Calculated properties

According to r2SCAN+SOC, X2-O$_{5}$SiY$_{2}$ has a SOC-corrected r2SCAN band gap of 5.46 eV. Experimentally, O5SiY2 (C2/c) has an optical gap of 6.69 eV (8 K). According to r2SCAN, monoclinic TaTi (space group P2$_{1}$/m) has a net magnetization of 0.01 Bohr magnetons per atom. At the r2SCAN level, tetragonal Ca$_{2}$Ge$_{3}$Ir$_{4}$Si (space group P$\bar{4}$m2) shows a plasma frequency of 4.09 eV, a √⟨v_F²⟩ of 5.37 ×10⁵ m/s, a ρλ of 17.0 ×10⁻¹⁶ Ω m², a ħω_p,min of 2.07 eV, a largest intraband plasma frequency of 4.79 eV and a resistivity × MFP along the best axis of 12.8 ×10⁻¹⁶ Ω m². At the r2SCAN level, K4RaU3O12 (space group R-3m) shows an energy above the ground-state hull of 4 meV/atom, a crystal binding energy relative to isolated atoms of 5.78 eV per atom, a crystallographic density D$_{x}$ of 6.25 g/cm3 and a formation energy E$_{f}$ calculated with spin–orbit coupling (SOC) of -3.042 eV per atom. According to r2SCAN+U, monoclinic CoMg$_{5}$O$_{6}$ (space group C2/m) has an energy separation to the next valence band of the same spin of 0.02 eV. At the r2SCAN level, monoclinic N$_{4}$Na$_{2}$NpPu (space group P2/m) shows an elastic stiffness constant C$_{44}$ of 43.2 GPa, an elastic stiffness constant C$_{55}$ of 42.5 GPa, an elastic stiffness constant C$_{66}$ of 43.4 GPa, an elastic stiffness constant C$_{15}$ of 3.4 GPa, an elastic stiffness constant C$_{25}$ of -38.8 GPa and an elastic stiffness constant C$_{35}$ of -49.4 GPa. According to r2SCAN+rVV10 shifted to the HSE06 gap, HgInPSe (space group R3m) has a n(E ⊥ c) at 589 nm of 3.27 and an index of refraction for c-polarized light (589 nm) of 3.47. At the HSE06 level, trigonal CdIO$_{6}$Sc (space group P$\bar{3}$1c) shows a calculated energy band gap of 3.66 eV. At the r2SCAN+rVV10 shifted to the HSE06 gap level, CsSnI3 (space group P4/mbm) shows a long-wavelength limit of the optical refractive index n$_{∞}$ of 2.68, a clamped-ion dielectric permittivity ε(∞) of 7.19, a refractive index at 589 nm of 3.06, a birefringence in the long-wavelength limit of 0.248, a birefringence at 589 nm of 0.022 and an energy at which direct absorption first reaches 1 per micrometre of 0.87 eV. According to r2SCAN, monoclinic AlPd$_{2}$Zr$_{2}$ (space group C2/c) has a mean Bader atomic volume of zirconium of 15.4 Å^3, a mean Bader atomic volume of palladium of 22.7 Å^3 and a mean Bader atomic volume of aluminum of 14.2 Å^3. At the r2SCAN+U level, hexagonal FeInO$_{3}$ (space group P6$_{3}$/mmc) shows an energy above the ground-state hull of 11 meV/atom and a crystallographic density D$_{x}$ of 6.14 g/cm3. According to r2SCAN, tetragonal Ag$_{4}$Au$_{5}$Zn (space group P4/mmm) has a reflectivity (450 nm) of 53 %, a reflectivity (550 nm) of 81 %, a reflectivity (633 nm) of 92 % and a reflectivity (650 nm) of 92 %. At the r2SCAN level, rhombohedral AgPdPt$_{2}$Sc$_{4}$ (space group R$\bar{3}$m) shows an ε$_{2}$^inter(0.5 eV) of 86, an ε$_{2}$^inter(0.75 eV) of 39, an ε$_{2}$^inter(1 eV) of 15, an ε$_{2}$^inter(1.25 eV) of 7.4, an ε$_{2}$^inter(1.5 eV) of 6.2 and an ε$_{2}$^inter(2 eV) of 6.4. At the r2SCAN+rVV10 level, SrY2Se3 (space group P-3m1) shows a bulk elastic modulus of 70 GPa. According to r2SCAN, BaMgAu2Ga2 (space group P-3m1) has a mean Bader atomic volume of barium of 28.8 Å^3, a mean Bader atomic volume of magnesium of 6.1 Å^3, a mean Bader atomic volume of gold of 30.7 Å^3 and a mean Bader atomic volume of gallium of 20.5 Å^3. At the r2SCAN+rVV10 shifted to the HSE06 gap level, monoclinic KNbPSe$_{5}$ (space group C2/m) shows a calculated absorption onset relative to the band gap of 0.19 eV, an energy at which direct absorption first reaches 10 per micrometre of 2.40 eV, an α$_{direct}$ at λ = 589 nm of 1.0 per μm and a η$_{max}$ of an ideal 0.5 μm thick solar cell (direct transitions only) of 26.9 %. At the r2SCAN level, Rb2ZnO2 (space group P21/c) shows a mean Bader atomic volume of rubidium of 27.2 Å^3, a mean Bader atomic volume of zinc of 13.5 Å^3 and a mean Bader atomic volume of oxygen of 18.5 Å^3. According to r2SCAN, orthorhombic InPd$_{3}$Sr$_{3}$ (space group Cmcm) has a shortest Pd–In distance of 2.73 angstrom, a nearest-neighbour Pd–Pd distance of 2.78 angstrom and a shortest Sr–Pd distance of 3.17 angstrom. According to r2SCAN+rVV10, triclinic Cl$_{8}$KLiNp$_{2}$ (space group P$\bar{1}$) has a magnetic moment at the Np site of 3.66 Bohr magnetons. At the r2SCAN level, CaSc2Ag3 (space group P4/mmm) shows a CIE 1976 lightness of 71, an a* of 4, a color parameter b* of 1 and a CIELAB chroma of 4. According to r2SCAN+rVV10, monoclinic Ag$_{2}$CaCl$_{6}$K$_{2}$ (space group C2/m) has an n-type DOS effective mass of 0.51 m0, an effective density of states for electrons at T = 300 K of 9.1e+18 cm⁻³, a spacing of the two lowest CBs of 1.65 eV, an effective mass of a hole (m*$_{h}$) of 2.5 m0, a density of states effective mass of holes of 3.4 m0 and a VB effective density of states at 300 K of 1.6e+20 cm⁻³. At the r2SCAN level, monoclinic F$_{8}$K$_{2}$Rh (space group C2/m) shows an n-type DOS effective mass of 39 m0, an effective density of states for electrons at T = 300 K of 6.2e+21 cm⁻³, an energy of the next same-spin conduction band above the lowest conduction band of 0.00 eV, a density of states effective mass of holes of 27 m0, a VB effective density of states at 300 K of 3.5e+21 cm⁻³ and an energy separation to the next valence band of the same spin of 0.24 eV. According to r2SCAN, tetragonal ordered Hf$_{2.5}$Ti$_{0.5}$In$_{2}$ (space group P4/mmm) has a bulk elastic modulus of 107 GPa. At the r2SCAN level, orthorhombic CaCuLaS$_{2}$Se (space group Cmcm) shows an n-type DOS effective mass of 1.2 m0, an effective density of states for electrons at T = 300 K of 3.2e+19 cm⁻³, a spacing of the two lowest CBs of 0.26 eV, an effective mass of a hole (m*$_{h}$) of 1.6 m0, a density of states effective mass of holes of 4.0 m0 and a VB effective density of states at 300 K of 2e+20 cm⁻³.